Computed values

TiCl2 [P42/mnm] by r2SCAN+U+rVV10 => V/N 22.8 Å3/atom
Li2BiFe3O8 [P4332] by r2SCAN+U => V/N 11.4 Å3/atom
HgZn2Cl6 [P1] by r2SCAN+rVV10 => V/N 26.3 Å3/atom
double perovskite Sr2CuTeO6 by r2SCAN => V/N 12.6 Å3/atom [experiment: volume = 12.49 Å³/atom (diffraction)]
Ca2MgN2 [I4/mmm] by r2SCAN+rVV10 => V/N 16.8 Å3/atom
CsTaI6 [R-3m] by r2SCAN+rVV10 => V/N 47.5 Å3/atom
PBr3Cl14 [R3] by r2SCAN+D4 => V/N 28.3 Å3/atom
LiMnP [Pnma] by r2SCAN+rVV10 => V/N 15.1 Å3/atom
KCo2AsTe [I4mm] by r2SCAN => V/N 21.9 Å3/atom
BiF5 [C2/c] by r2SCAN+D4 => V/N 14.7 Å3/atom [experiment: BiF5 (I4/m): volume = 15.26 Å³/atom (diffraction)]
NiCrAc2O6 [I4/mmm] by r2SCAN+U => V/N 12.2 Å3/atom
BiAuF8 [P-1] by r2SCAN+D4 => V/N 16.2 Å3/atom
Zn4TlAs3 [R-3m] by r2SCAN+rVV10 => V/N 21.3 Å3/atom
orthorhombic BaI2 [Pnma] by r2SCAN+rVV10 => V/N 41.7 Å3/atom [experiment: volume = 42.18 Å³/atom (diffraction)]
Ca6Ag4Zn3 [Cmmm] by r2SCAN => V/N 27.2 Å3/atom
Li2CO3 [C2] by r2SCAN => V/N 10.0 Å3/atom [experiment: Li2CO3 (C2/c): volume = 9.74 Å³/atom (diffraction)]
MgTiNb2S6 [R-3] by r2SCAN => V/N 18.9 Å3/atom
ZrAs2 [Pnma] by r2SCAN => V/N 19.2 Å3/atom [experiment: volume = 18.87 Å³/atom (diffraction)]
LiAgCrO4 [Imma] by r2SCAN => V/N 11.6 Å3/atom
LiCd [P63/mmc] by r2SCAN => V/N 19.4 Å3/atom
KBa2GdS4 [I-42m] by r2SCAN => V/N 28.6 Å3/atom
Cs2SnO2F2 [I4/mmm] by r2SCAN => V/N 18.8 Å3/atom
HfPd3 [Pm-3m] by r2SCAN => V/N 15.8 Å3/atom [experiment: HfPd3 (P63/mmc): volume = 15.57 Å³/atom (diffraction)]
BaSmIr [Pnma] by r2SCAN => V/N 29.6 Å3/atom
Ac2TeI2 [R-3m] by r2SCAN+rVV10 => V/N 41.8 Å3/atom
Na3LaBr6 [P-31c] by r2SCAN+rVV10 => V/N 31.8 Å3/atom
alpha-Bi2Te3 by r2SCAN+rVV10 => V/N 35.1 Å3/atom [experiment: volume = 33.87 Å³/atom (diffraction)]
Cs2Pd3Tl5 [R-3m] by r2SCAN => V/N 30.8 Å3/atom
BaLaAlO4 [I4mm] by r2SCAN => V/N 13.6 Å3/atom
KNbS2 [P63/mmc] by r2SCAN => V/N 20.2 Å3/atom [experiment: volume = 19.65 Å³/atom (diffraction)]
SbCH3Cl2 [P21/m] by r2SCAN+rVV10 => V/N 17.2 Å3/atom
SmThN2 [R-3m] by r2SCAN => V/N 16.8 Å3/atom